DFT results

- CoVCrO4 (Imma): DFT (r2SCAN) largest atomic spin magnetic moment 2.890 Bohr magnetons
- ordered Ge0.5Si0.5O2 (Cmmm): HSE03 calculated minimum vertical band gap 4.407 eV
- TaVSe5 (I4mm): SevenNet-0 (machine-learned potential) cell volume per atom 39 Å3/atom
- CrO (chromium monoxide) (P42/mmc): DFT-PBEsol magnetic moment 0.0 μB per atom
- ordered AlAs0.5Sb0.5 (R3m): HSE06@PBE calculated Eg 1.0 eV
- RuCuAl4 (P4/mmm): DFT-PBEsol density of states within about 0.2 eV of the Fermi energy 0.348 states/eV per atom
- YTaO4 (yttrium orthotantalate) (P-4m2): HSEsol calculated Eg 3.8 eV [experiment: YTaO4 (phase not stated): optical gap 5.1 eV (absorbance spectrum)]
- IrMn (P4/mmm), +1.5% uniaxial strain along [110]: DFT-PBE (remark: doubtful) magnetic moment 0.6 μB per atom
- Al (Fm-3m), at 4.5 GPa: DFT-PBE cell volume per atom 16 Å3/atom [experiment: Al (Fm-3m) at ambient pressure: volume 16.41 Å³/atom (diffraction)]
- SrHfO3 (strontium hafnium oxide) (P4/mbm), +0.75% uniaxial strain along [110]: CHGNet 0.3.0+D3(BJ) (machine-learned potential) cell volume per atom 14 Å3/atom
- RuSi2 (Fm-3m): DFT (LDA) density of states within about 0.2 eV of the Fermi energy 0.732 states/eV per atom, ⟨vF⟩ 5.725 10⁵ m/s
- ordered Zr0.2Ti0.8N (I4/m), -3% uniaxial strain along [100]: MACE-MPA-0 (machine-learned potential) cell volume per atom 10 Å3/atom
- BiFeO3 (BFO) (R3c), at 5 GPa: r2SCAN+rVV10 cell volume per atom 12 Å3/atom [experiment: BiFeO3 (R3c) at ambient pressure: volume 12.40 Å³/atom (10 K, diffraction)]
- NbGe2 (I4/mmm): DFT-PBE formation energy from the elements -0.3 eV/atom [experiment: NbGe2 (P6222): formation enthalpy -20.8 kcal/mol, or -0.301 eV/atom (298 K)]
- IrPt3Ni4Si8 (Pm), +1.6% uniaxial strain along [100]: SevenNet-0 (machine-learned potential) strain energy per atom 0.979 meV per atom, uniaxial stress (tension positive) 1.391 GPa
- ordered KGeCl1.5Br1.5 (P-4m2): DFT (LDA) (remark: without LO-TO splitting) highest Γ-point phonon frequency 222 1/cm
- ordered Sn0.5Si0.5O2 (Pmn21), -1% biaxial strain in the (001) plane: PET-OMat-S (machine-learned potential) strain energy per atom 2.223 meV per atom, half-trace of the in-plane stress tensor (compression negative) -3.488 GPa
- Sn4Ge5C (R3m): PET-MAD-S 1.6 (machine-learned potential) bulk modulus K 55 GPa
- cubic cesium lead trifluoride, +1.5% biaxial strain in the (001) plane, other dimensions held: PBE+D3 (remark: doubtful) lowest q = 0 optical phonon frequency ν_opt (minus sign if imaginary) 22.90 1/cm
- ScTaC2 (R-3m): DFT-PBE cell volume per atom 12 Å3/atom
- MgGeO2 (P4/nmm): r2SCAN+rVV10 (remark: doubtful) mh* (harmonic average over directions) 1.136 m0
- NbCu2 (P6422), at 3 GPa: DFT-PBE unit cell dimension a 4.585 Å, lattice constant c 6.981 Å, density 8.625 g/cm³, average nearest-neighbor distance 2.580 Å, shortest Nb nearest-neighbour distance 2.625 Å, longest Nb–neighbour distance in the first coordination sphere 2.692 Å
- Hf4C3N (Cmmm), +1.5% uniaxial strain along [100]: DFT-PBE density of states within about 0.2 eV of the Fermi energy 0.164 states/eV per atom
- elpasolite K2NaCrF6: DFT-PBE bulk modulus K 44 GPa
- monoclinic hafnium dioxide: GW (G0W0 from PBE) calculated Eg 5.6 eV [experiment: band gap 5.9 eV]
- Co2OTe (P3m1), +1.2% uniaxial strain along [11-20]: PET-OMat-S (machine-learned potential) (remark: doubtful: it relaxed to a cell whose proportions differ from the given one's by over 8%) strain energy per atom 0.318 meV per atom, uniaxial stress (tension positive) 0.702 GPa
- ordered Cd0.5Zn0.5Se (P3m1), +0.5% biaxial strain in the (0001) plane: PET-MAD-S 1.6 (machine-learned potential) (remark: without LO-TO splitting) highest Γ-point phonon frequency 207 1/cm
- Sb2V2P3Cl3 (Pmm2), at 2 GPa: MACE-MPA-0 (machine-learned potential) cell volume per atom 22 Å3/atom
- ordered SnGe0.5Si1.5N4 (Pm), -2% biaxial strain in the (010) plane: DFT (LDA) electron band mass 0.36 m0
- K2InMnF6 (Fm-3m): PBE+U magnetic moment 0.4 μB per atom
- AgAu3O2 (R-3m): DFT-PBEsol (remark: without LO-TO splitting) highest Γ-point phonon frequency 565 1/cm
- ordered BeZnS0.5Te1.5 (Cm): PET-OMAD-S (machine-learned potential) Voigt–Reuss–Hill shear modulus 32.70 GPa, aggregate Young's modulus Y (VRH) 82.75 GPa